* BiIn2Au4Sb (I4/mmm, no. 139): HSE calculated band gap 0.0 eV
* Sc5CO5 (C2/m, no. 12): r²SCAN calculated band gap 0.0 eV
* C18H10N2SSe (Pmn21, no. 31): HSE calculated band gap 2.9 eV
* barium indium oxide (Pmm2, no. 25): r²SCAN calculated band gap 0.9 eV [experimental value: Ba2In2O5 (Ima2): optical gap = 2.94 eV (at an unstated temperature, by diffuse reflectance spectroscopy, on a polycrystal)]
* MnBaLiS3 (P21/m, no. 11): HSE calculated band gap 1.2 eV
* PbAl2S4 (Cccm): HSE calculated band gap 3.5 eV
* Pm2PrLi3Se6 (C2/m, no. 12): r²SCAN (remark: 4f levels left out) calculated band gap 1.8 eV
* Sr2CsAtO6 (R3, no. 146): HSE calculated band gap 2.8 eV
* PdSr2P2 (C2/m, no. 12): r²SCAN calculated band gap 0.0 eV
* cobalt(IV) oxide (C2/m, no. 12): r2SCAN+U+rVV10 calculated band gap 1.3 eV
* Mn3Rb2Se4 (Ibam, no. 72): HSE calculated band gap 3.3 eV
* AuCsBr2F (I4/mmm, no. 139): HSE calculated band gap 0.4 eV
* HgAg2GeSe2S2 (Fmm2, no. 42): GW (G₀W₀@HSE06) calculated band gap 1.1 eV
* Pt2AgS4 (P2/m, no. 10): GW (G₀W₀@r2SCAN) calculated band gap 0.9 eV
* NbSc2B6 (P6/mmm, no. 191): r²SCAN calculated band gap 0.0 eV
* Al3ZnLa4 (R-3m, no. 166): r²SCAN calculated band gap 0.0 eV
* HfTaVO6 (P42nm): HSE calculated band gap 3.0 eV
* TiRb2SeS2 (Cmcm, no. 63): HSE calculated band gap 2.0 eV
* Cs2NiAtO6 (C2/m): HSE calculated band gap 2.8 eV
* Th2N2Se (P-3m1, no. 164): HSE calculated band gap 2.3 eV
* Bi3Ca6P (C2/m, no. 12): r2SCAN+rVV10 calculated band gap 1.2 eV
* Zr8C5 (R-3m, no. 166): r²SCAN calculated band gap 0.0 eV
* MoOSeCl7 (P-1, no. 2): HSE calculated band gap 2.7 eV
* AgBaI3 (C2/m, no. 12): HSE calculated band gap 3.8 eV